How well do first-principles methods describe AlPO4 (C2)?

Volume. Calculations give 16.17 Å³/atom with r2SCAN. Measurements give 15.72 Å³/atom (diffraction).